When BN (F-43m) at ambient pressure is measured, the volume is 5.91 Å³/atom (diffraction). At the rev-vdW-DF2 level, BN (boron nitride) (Fmm2) (at a pressure of 4 GPa) shows an atomic volume of 8.3 Å³ per atom.

At the PBE level, Ta2S5 (Cmmm) shows an atomic volume of 24.7 Å³ per atom.